First-principles data

| compound | symmetry | experimental value | functional | average volume per atom [Å³ per atom] |
|---|---|---|---|---|
| BaAg2SnSe4 | I222 | volume = 27.81 Å³/atom (298 K, diffraction) | r2SCAN meta-GGA | 28.6 |